In the lab, unstrained NiPt (disordered, Fm-3m) shows a saturation moment per atom of 0.25 μB (disordered, vibrating sample magnetometer). NiPt [P-6m2] (uniaxially strained by +3.6% along [0001]) was studied in vdW-DF-C09, where its net spin moment equals 0.52 Bohr magnetons per atom. Within r2SCAN, palmierite-type Ba3Nb2O8 [R-3m] (remark: doubtful: it includes the strain energy of another functional's geometry) is found to have an enthalpy of formation of -3.21 eV per atom. Within PET-OMat-S (machine-learned potential), CoPtPdNi [Pmmm] is found to have a polycrystalline shear modulus in the Voigt-Reuss-Hill approximation of 85.64 GPa, a polycrystalline Young's modulus (Hill) of 221.0 GPa, a νH of 0.290, a speed of sound (longitudinal, polycrystalline) of 4.706 km/s, a transverse sound velocity vt of the polycrystalline aggregate of 2.558 km/s and a Debye temperature from elastic constants of 358.7 K. Within SevenNet-l3i5 (machine-learned potential), ordered NaTa0.5Nb0.5O3 [R-3] is found to have an average volume per atom of 12.3 Å³ per atom. Mg3SeTe2 [Imm2] (+3% axial strain along [100] at fixed cross-section) was studied in PBEsol+D3(BJ), where its calculated electronic band gap equals 2.05 eV. Experiment gives unstrained SnSe (orthorhombic layered, Pnma) a smallest direct gap of 1.06 eV (single crystal, 300 K, spectroscopic ellipsometry). α-SnSe [Pnma] (uniaxially strained by +2.25% along [010]) was studied in GW (G0W0 from PBE), where its calculated Eg^dir equals 0.957 eV. Within PBE, LaYTi2O6 [P4/mmm] is found to have an average volume per atom of 12.0 Å³ per atom. Within PW91, PbSiGe2 [P-4m2] (remark: doubtful) is found to have a near-Fermi-level density of states (DOS, window half-width ≈ 0.2 eV) of 0.081 states/eV per atom. A sheet of BiSbSe3 (+2% biaxial strain in its plane) was studied in PET-MAD-S 1.6 (machine-learned potential), where its ΔE vs. the undeformed cell equals 5.297 meV atom⁻¹ and its mean normal membrane stress (tension positive) equals 1.409 N/m. Experimentally, SiC (F-43m) has an electron mass of 0.32 m_e (3C, conductivity). 3C-SiC was studied in MS2, where its CBM effective mass equals 0.29 m0. In the lab, unstrained Co (P63/mmc) shows an ordered moment of 1.71 μB (powder, for Co). Within PBEsol, hcp Co (biaxially strained by +2% in the (0001) plane, cell otherwise fixed) is found to have a near-Fermi-level density of states (DOS, window half-width ≈ 0.2 eV) of 0.875 states/eV per atom, a spin polarization near the Fermi level of -63.42 %, a maximum local spin moment of 1.615 μ_B and a mean in-plane normal stress in the tension-positive convention of 10.54 GPa. A 2D sheet of MgZnPI was studied in LDA (remark: doubtful), where its ionization potential (IP) equals 3.40 eV. ordered BaZr0.5Hf0.5O3 [P4/mmm] was studied in MACE-MPA-0 (machine-learned potential), where its enthalpy of formation equals -3.45 eV per atom. MgCd2SnO4 [Amm2] was studied in PBE, where its cell length a equals 3.744 Å, its unit-cell parameter b equals 7.053 Å, its lattice parameter c equals 9.459 Å, its crystallographic density Dx equals 5.742 g/cm³ and its average nearest-neighbor distance equals 2.074 Å. Within PBEsol, ordered Cd0.5Zn0.5S [P3m1] is found to have an enthalpy of formation of -0.69 eV per atom. ScInO3 [P63/mmc] (-1.5% (10-10) biaxial strain) was studied in PBEsol, where its lattice parameter c equals 12.35 Å, its crystallographic density Dx equals 5.481 g/cm³, its average nearest-neighbor distance equals 2.067 Å, its shortest center-to-vertex distance in the In coordination polyhedron equals 2.207 Å, its maximum distance from In to its first-shell neighbors equals 2.247 Å and its εzz (z normal to the (10-10) plane) equals 1.527 %. Li2NaBi [Fm-3m] was studied in RPBE, where its average volume per atom equals 22.4 Å³ per atom. Within PET-OMat-S (machine-learned potential), TiTaNb2Rh4 [Amm2] is found to have a lowest Γ-point phonon frequency excluding acoustic modes (imaginary reported as negative) of 94.48 cm-1. Within r2SCAN, a 2D sheet of Mn2AsPS6 (remark: doubtful) is found to have an ionization potential (IP) of 5.54 eV. BaRu2Bi2 [I4/mmm] was studied in revPBE, where its enthalpy of formation equals -0.04 eV per atom. In experiments on Fe0.5Ni0.5 (alloy, Fm-3m), the ordered moment is 2.6 μB (for Fe, neutron diffraction and magnetometry). Within LDA (VWN), NiFe [R-3m] is found to have a near-Fermi-level density of states (DOS, window half-width ≈ 0.2 eV) of 1.054 states/eV per atom, a mean Fermi velocity ⟨vF⟩ of 3.219 10⁵ m/s, a spin polarization near the Fermi level of -30.70 % and a maximum local spin moment of 2.265 μ_B. In2GaAlS6 [P-6m2] was studied in PBEsol, where its elastic constant C13 equals 48.33 GPa, its elastic constant C33 equals 152.5 GPa, its elastic constant C44 equals 40.05 GPa, its νH equals 0.338, its speed of sound (longitudinal, polycrystalline) equals 5.428 km/s and its transverse sound velocity vt of the polycrystalline aggregate equals 2.685 km/s. Within PBE, ordered Ga0.25Al0.75Sb [Amm2] is found to have an average volume per atom of 30.3 Å³ per atom. A 2D sheet of SnO2 was studied in PBE, where its E_vac − E_CBM equals 5.76 eV.